| compound | space group | theory | result | experiment |
|---|---|---|---|---|
| orthorhombic BaSr2F6 | Immm | PBE0 | calculated direct band gap 9.59 eV; theoretical density 4.50 g cm⁻³; E_hull (compound itself excluded from the hull) 13 meV/atom | - |
| orthorhombic Sr2MnAlO5 | Pmc2_1 | r²SCAN | maximum on-site magnetic moment 3.15 Bohr magnetons; net magnetization 0.00 T; ferromagnetic stabilization energy relative to the lowest competing magnetic order -57 meV per magnetic atom | - |
| Ba8SiAs4Te4 | F-43m | r2SCAN+rVV10 | magnetization M 0.00 μB per atom | - |
| orthorhombic Ag2SrSiS4 | I222 | HSE | calculated band gap Eg 1.69 eV | Ag2SrSiS4 (tetragonal Ag2BaGeS4 type, I-42m): band gap = 2.08 eV (powder, diffuse reflectance) |
| orthorhombic KCu2VSe4 | Pma2 | r2SCAN+rVV10 | magnetization M 0.00 μB per atom | - |
| hexagonal dysprosium oxide | P6_322 | r²SCAN | theoretical density 8.15 g cm⁻³; E_hull (compound itself excluded from the hull) 422 meV/atom | Dy2O3 (Mn2O3 type, Ia-3): density = 8.164 g/cm³ (298 K, X-ray) |
| rhombohedral bismuth orthoborate | R3m | HSE06+D3 | calculated direct band gap 4.94 eV; theoretical density 7.39 g cm⁻³ | - |
| hexagonal BaOs2O6 | P6_3/mcm | r²SCAN | maximum on-site magnetic moment 1.16 Bohr magnetons; net magnetization 0.00 T; ferromagnetic stabilization energy relative to the lowest competing magnetic order -284 meV per magnetic atom | - |